Q: What does DFT-PBEsol give for KYSSe (R3m)?
A: The computed smallest direct gap is 2.630 eV.

Task: estimate the vdW-DF-C09 result for MoTlOCl4 (C2) (+1.5% biaxial strain in the (100) plane).
Answer: largest spin moment on one atom 0.730 μB, energy relative to the unstrained cell 1.755 meV/atom and mean in-plane stress, positive in tension 0.831 GPa

Task: estimate the hybrid DFT (HSE06) result for VWRhPd (Pmmm).
Answer: bulk modulus 277 GPa

Task: estimate the TPSS result for Sn3PbSi2 (Imm2) (+3.6% biaxial strain in the (100) plane).
Answer: density of states within about 0.2 eV of the Fermi level 0.166 states/eV per atom

Task: estimate the DFT-PBEsol result for MnPd2Pt (P4/mmm).
Answer: formation energy -0.23 eV/atom

Task: estimate the hybrid DFT (HSE06) result for LiRuF6 (R-3).
Answer: computed band gap 3.60 eV

Q: What does DFT-PBEsol give for zincblende zinc(II) selenide (-1% biaxial strain in the (110) plane)?
A: The volume is 22.1 Å³/atom.
In the lab, unstrained ZnSe (F-43m) shows a volume of 22.55 Å³/atom (diffraction).

Q: What does r2SCAN+rVV10 give for FePt2Cd (P4/mmm)?
A: The computed band gap is 0.00 eV.

Q: What does DFT-PBEsol give for TaIrCoAl (R3m) (-3% biaxial strain in the (110) plane)?
A: The computed band gap is 0.00 eV.

Q: What does DFT-PBEsol give for NaYSSe (R3m)?
A: The lowest optical phonon at the zone centre (negative if imaginary) is 123.5 cm⁻¹, the mean electronic relative permittivity is 5.840, the mean lattice thermal conductivity at 300 K is 3.596 W/(m K), the lattice thermal conductivity across the c axis at 300 K is 4.673 W/(m K), the lattice thermal conductivity along the c axis at 300 K is 1.442 W/(m K) and the mean lattice thermal conductivity at 300 K with a single isotope of each element is 3.646 W/(m K).

Q: What does DFT-PBEsol give for ordered AlP0.4As0.2Sb0.4 (R3m)?
A: The transverse speed of sound in a polycrystal is 3.191 km/s and the elastic Debye temperature is 365.6 K.

Task: estimate the WC result for WRu2In (P4/mmm).
Answer: volume 15.8 Å³/atom

Task: estimate the BLYP result for ordered Mg0.25Zn0.75O (P-4m2) (on the lattice of CdZn3O4).
Answer: lowest optical phonon at the zone centre (negative if imaginary) 99.82 cm⁻¹

Q: What does DFT (r2SCAN) give for AgZn2InO4 (I-42m) (-3% uniaxial strain along [110], other dimensions held)?
A: The lowest optical phonon at the zone centre (negative if imaginary) is 40.73 cm⁻¹.

Task: estimate the r2SCAN+rVV10 result for CdMnSe2 (Pmm2) (remark: not the ground state).
Answer: volume 26.8 Å³/atom

Task: estimate the DFT (LDA) result for Cs2SeI4 (I4/mmm) (+3% biaxial strain in the (001) plane).
Answer: energy relative to the unstrained cell 3.671 meV/atom and mean in-plane stress, positive in tension 0.422 GPa

Q: What does r2SCAN+D3(BJ) give for HgBe5S3Se3 (P3m1)?
A: The volume is 17.2 Å³/atom.

Q: What does DFT-PBEsol give for magnesium orthogermanate (I-42d)?
A: The mean electronic relative permittivity is 3.078, the long-wavelength refractive index (mean over directions) is 1.754 and the birefringence (extraordinary less ordinary index) is -0.015.
In experiments on Mg2GeO4 (Fd-3m), the refractive index is 1.769 (powder, at 589 nm, grain immersion in white light).

Task: estimate the OFR2 result for hafnon (hafnium orthosilicate) (+2% biaxial strain in the (100) plane).
Answer: energy relative to the unstrained cell 13.78 meV/atom and mean in-plane stress, positive in tension 10.25 GPa

Task: estimate the DFT-PBEsol result for vanadium tetraphosphide (C2/m).
Answer: phonon-limited resistivity at 300 K 12.3 μΩ cm

Task: estimate the HSE12 result for ScZrAl (I4mm).
Answer: computed band gap 0.00 eV

Q: What does DFT (LDA) give for Cs2BiF6 (P-3m1)?
A: The formation energy is -2.67 eV/atom.

Q: What does DFT (r2SCAN) give for ordered In0.5Ga0.25Al0.25Sb0.25P0.75 (P1)?
A: The density is 4.511 g/cm³, the mean distance to the nearest neighbour is 2.454 Å, the lattice constant a is 5.856 Å, the lattice constant b is 5.862 Å, the lattice constant c is 7.101 Å and the mean distance from P to its 4 nearest neighbours is 2.484 Å.

Task: estimate the r2SCAN0 result for Sr3BN3 (P4/mmm) (on the lattice of Ca3BN3).
Answer: computed smallest direct gap 2.305 eV

Task: estimate the DFT-PBEsol result for ordered TiPtSn0.75Si0.25 (Amm2).
Answer: hole mass (harmonic mean over directions) 0.812 m_e, shear modulus (Hill average) 63.79 GPa, Young's modulus (Hill average) 168.5 GPa, Poisson's ratio (Hill average) 0.321 and longitudinal speed of sound in a polycrystal 4.912 km/s

Task: estimate the r2SCAN+D3(BJ)+SOC result for Ga2Al3PBi4 (R3m).
Answer: volume 29.1 Å³/atom

Task: estimate the DFT-PBEsol result for HgZn2Te3 (P3m1) (+2.4% shear strain between [1-100] and [11-20]).
Answer: energy relative to the unstrained cell 1.154 meV/atom and shear stress 0.512 GPa

Task: estimate the DFT (LDA) result for Zr3Pd4Bi2As2 (I-42m).
Answer: hole mass (harmonic mean over directions) 1.079 m_e and energy of mixing from Zr3Pd4As4 and Zr3Pd4Bi4 in the I-42m structure 41.74 meV/atom

Task: estimate the DFT-PBEsol result for chalcopyrite zinc tin phosphide (-3% uniaxial strain along [110]).
Answer: volume 21.9 Å³/atom

Q: What does DFT-PBEsol give for AlB4P4Sb (I-4)?
A: The bulk modulus is 133 GPa.

Q: What does BEEF-vdW give for La4AsTe3 (Cmmm)?
A: The volume is 33.6 Å³/atom.

Q: What does mBEEF give for magnesium metastannate (Cmcm)?
A: The volume is 10.9 Å³/atom.